- zircon-type scandium arsenate: G₀W₀@r2SCAN computed electronic energy gap Eg in the G0W0 approximation 6.88 eV
- rhombohedral mercury cadmium telluride (HgCd4Te5) in R3m: G₀W₀@r2SCAN computed electronic energy gap Eg in the G0W0 approximation 1.10 eV; vs experiment: HgCd4Te5 (alloy, F-43m): band gap = 1.05 eV (300 K, optical transmission)
- AgAsF6 in Fm-3m: G₀W₀@r2SCAN computed electronic energy gap Eg in the G0W0 approximation 5.83 eV
- monoclinic thallium aluminum iodide (TlAlI4) in P2_1/c: G₀W₀@r2SCAN computed electronic energy gap Eg in the G0W0 approximation 5.38 eV
- alpha-calcium fluoride: G₀W₀@r2SCAN computed electronic energy gap Eg in the G0W0 approximation 11.63 eV; vs experiment: band gap = 12.0 eV (298 K)
- trigonal ScBiTeO6 in P-31c: G₀W₀@r2SCAN computed electronic energy gap Eg in the G0W0 approximation 4.09 eV
- tetragonal beryllium sulphate (BeSO4) in I-4: G₀W₀@r2SCAN computed electronic energy gap Eg in the G0W0 approximation 11.17 eV
- β-Si3N4 in P63/m: G₀W₀@r2SCAN computed electronic energy gap Eg in the G0W0 approximation 6.74 eV; vs experiment: Si3N4 (amorphous): band gap = 5.0 eV (stoichiometric)
- 1T-SnSe2 in P-3m1: G₀W₀@r2SCAN computed electronic energy gap Eg in the G0W0 approximation 1.09 eV; vs experiment: band gap = 1.23 eV (piezoreflectance and absorption)
- cubic magnesium cadmium sulfide (Mg3CdS4) in P-43m: G₀W₀@r2SCAN computed electronic energy gap Eg in the G0W0 approximation 4.55 eV
- orthorhombic bismuth indium selenide (BiInSe3) in Ama2: G₀W₀@r2SCAN computed electronic energy gap Eg in the G0W0 approximation 1.95 eV; vs experiment: BiInSe3 (alloy, R-3m): band gap = 0.85 eV (film, optical)
- hexagonal NbPr3O4I6 in P6_3/m: G₀W₀@r2SCAN (remark: 4f levels left out) computed electronic energy gap Eg in the G0W0 approximation 2.90 eV
- monoclinic GaCaO2Cl in C2/m: G₀W₀@r2SCAN computed electronic energy gap Eg in the G0W0 approximation 6.44 eV
- RbTbSe2 in R-3m: G₀W₀@r2SCAN (remark: 4f levels left out) computed electronic energy gap Eg in the G0W0 approximation 3.51 eV
- monoclinic iridium tin sulfide (IrSn3S) in C2/c: G₀W₀@r2SCAN computed electronic energy gap Eg in the G0W0 approximation 0.36 eV
- monoclinic titanium tin oxide (Ti3SnO8) in P2: G₀W₀@r2SCAN computed electronic energy gap Eg in the G0W0 approximation 4.19 eV
- CdSiAsP in I212121: G₀W₀@r2SCAN computed electronic energy gap Eg in the G0W0 approximation 1.96 eV
- AlSiP3 in Pnma: G₀W₀@r2SCAN computed electronic energy gap Eg in the G0W0 approximation 0.95 eV
- tetragonal magnesium cadmium telluride (MgCdTe2) in P-4m2: G₀W₀@r2SCAN computed electronic energy gap Eg in the G0W0 approximation 2.79 eV
- orthorhombic InSbSe in Pnma, atoms: as cut: G₀W₀@r2SCAN computed electronic energy gap Eg in the G0W0 approximation 1.20 eV
- MgCd2Te3 in Cc: G₀W₀@r2SCAN computed electronic energy gap Eg in the G0W0 approximation 2.43 eV
- orthorhombic cadmium beryllium sulfide (CdBeS2) in Pna2_1: G₀W₀@r2SCAN computed electronic energy gap Eg in the G0W0 approximation 4.07 eV
- Ba3V4O13 in C2/c: G₀W₀@r2SCAN computed electronic energy gap Eg in the G0W0 approximation 5.47 eV
- hexagonal scandium oxysulfide (Sc2O2S) in P6_3/mmc: G₀W₀@r2SCAN computed electronic energy gap Eg in the G0W0 approximation 3.88 eV